{"formula": "NaCaLaF6", "sg": "P3", "case": "-2% biaxial strain parallel to (0001)", "xc": "PET-OMat-S (machine-learned potential)", "volume [A^3/atom]": 13.4}
{"formula": "ZrNi2Si2", "sg": "I4/mmm", "case": "+1.5% uniaxial strain parallel to [001]", "xc": "HSE", "volume [A^3/atom]": 13.5, "observed": "unstrained ZrNi2Si2 (I4/mmm): volume 13.61 Å³/atom (diffraction)"}